Pb3(B3O7)(NO3) (Pnma) by SCAN => unit cell dimension a 10.356 angstrom, unit-cell parameter b 7.988 angstrom, c lattice constant 11.093 angstrom [experiment: a = 10.348, b = 7.891, c = 11.212 Å (293 K, diffraction, on the paper's own axes)]
K$_2$O$_2$ (Cmce) by revPBE => unit cell dimension a 6.952 angstrom, unit-cell parameter b 7.219 angstrom, c lattice constant 6.672 angstrom [experiment: a = 6.736, b = 7.001, c = 6.479 Å (diffraction, on the paper's own axes)]
Ag$_2$KSbS$_3$ (P-1) by optB86b-vdW => unit cell dimension a 6.711 angstrom, unit-cell parameter b 9.418 angstrom, c lattice constant 10.786 angstrom, lattice angle α 90.10 deg, lattice angle β 93.34 deg, lattice angle γ 91.09 deg
α-anhydrous cadmium sulfate (Pmn21) by r²SCAN => unit cell dimension a 6.577 angstrom, unit-cell parameter b 4.709 angstrom, c lattice constant 4.742 angstrom [experiment: a = 6.558, b = 4.698, c = 4.719 Å (diffraction, on the paper's own axes)]